DFT results

Task: estimate the DFT-PBEsol result for Ba1 O3 Zr1 (#140) (-0.5% uniaxial strain parallel to [001]).
Answer: CBM effective mass 0.50 mₑ

Q: What does revTPSS give for Ga2 Ge1 Mn1 O6 (#187) (remark: doubtful: it includes the strain energy of another functional's geometry)?
A: The ΔH_f is -1.51 eV/atom.

Task: estimate the PET-OMat-S (machine-learned potential) result for Ga2 Mn1 Ta1 (#65).
Answer: ΔH_f -0.10 eV/atom

Q: What does DFT-PBEsol give for ordered Mg0.25Zn0.75Te (#6)?
A: The mean bond length between the Te site and its 4 nearest neighbours is 2.671 angstrom.

Task: estimate the DFT (LDA) result for Au1 Cr4 In1 Se8 (#216) (same cell size and shape as AuInCr4S8).
Answer: net magnetization 0.81 μ_B/atom

Task: estimate the SCAN result for Ge1 Pb3 (#115).
Answer: density of states within about 0.2 eV of the Fermi energy 0.289 states/eV per atom

Q: What does DFT-PBEsol give for Li1 O3 Ta1 (#63)?
A: The cell volume per atom is 14.0 Å³ per atom.
Experiment gives Li1 O3 Ta1 (R3c) a volume of 10.57 Å³/atom (293 K, diffraction).

Q: What does optB86b-vdW give for LiZnAuSn (F-43m) (at 3 GPa)?
A: The density of states within about 0.2 eV of the Fermi energy is 0.240 states/eV per atom and the mean Fermi speed is 10.62 10⁵ m/s.

Q: What does DFT (r2SCAN) give for TiAg (P4/nmm) (on the lattice of TiCu)?
A: The density of states within about 0.2 eV of the Fermi energy is 0.467 states/eV per atom.

Task: estimate the HSEsol result for a 2D form of S2 Zr1 (under an in-plane biaxial strain of +1.5%).
Answer: ionization energy 7.17 eV

Q: What does SevenNet-0 (machine-learned potential) give for In6NP5 (C222)?
A: The Debye temperature from elastic constants is 249.7 K.

Q: What does DFT-PBEsol give for In2TlScBr6 (Fm-3m) (at 8 GPa)?
A: The calculated band gap is 0.92 eV.

Task: estimate the DFT (LDA) result for ordered AlP0.25As0.75 (#160) (remark: doubtful: it includes the strain energy of another functional's geometry).
Answer: ΔH_f -0.50 eV/atom

Task: estimate the LDA+U result for Fe2 O6 Pb1 Sn1 (#123) (at 1.5 GPa).
Answer: net magnetization 0.81 μ_B/atom

Task: estimate the PBE+D3(BJ) result for Sb1 Se4 V1 (#187).
Answer: mass per unit volume 6.072 g/cm³, mean nearest-neighbour (NN) spacing 2.653 angstrom, lattice parameter a 3.465 angstrom, c-axis lattice parameter 12.85 angstrom and mean bond length between the Se site and its 3 nearest neighbours 2.653 angstrom

Task: estimate the DFT-PBE result for Mn5Zn5B2 (C2).
Answer: largest atomic spin magnetic moment 3.340 μB